1. BeCu2I4 (I-42m): DFT (LDA) calculated electronic band gap 2.4 eV
2. TaNbNi3 (P4mm): vdW-DF-C09 calculated electronic band gap 0.0 eV
3. hexagonal MnFeGe: r2SCAN+SOC calculated electronic band gap 0.0 eV
4. IrCo6Ni5 (Cmmm), uniaxial [001] strain of +4.5%: DFT-HSE06 calculated electronic band gap 0.0 eV
5. Ag2CdSiS2Se2 (C2), uniaxial [010] strain of -1.6%: DFT-HSE06 calculated electronic band gap 1.7 eV
6. BaAgCrTe3 (P21/m), moments aligned ferromagnetically: HSE03 calculated electronic band gap 0.3 eV
7. Zn6S2Te3Se (P1), external pressure of 1 GPa: r2SCANh calculated electronic band gap 2.3 eV
8. AgSe (I4/m): DFT-HSE06 calculated electronic band gap 0.0 eV
9. krypton (P63/mmc): HSE06+D3 calculated electronic band gap 8.6 eV; vs expt.: Kr (solid, Fm-3m): band gap 11.7 eV (20 K, optical absorption)
10. Ga4B3As7 (R3): MS0 calculated electronic band gap 1.5 eV
11. Y2SeH4 (R-3m), on the lattice of La2SeH4: MGGAC calculated electronic band gap 2.2 eV
12. CsPbGeO3F (P-6m2): mBJ calculated electronic band gap 4.3 eV
13. NbCu3Al (Cmcm), uniaxial [001] strain of -0.75%: DFT-HSE06 calculated electronic band gap 0.0 eV
14. TiTa2VS8 (P2/m): HSE03 calculated electronic band gap 0.0 eV
15. boron monophosphide (P63/mmc), (0001) biaxial strain, ε = +1.5%: B1WC calculated electronic band gap 1.4 eV; vs expt.: unstrained BP (F-43m): band gap 2.2 eV (powder, optical spectroscopy)
16. Cs2CaZn2S4 (C2/m): DSH+SOC calculated electronic band gap 4.5 eV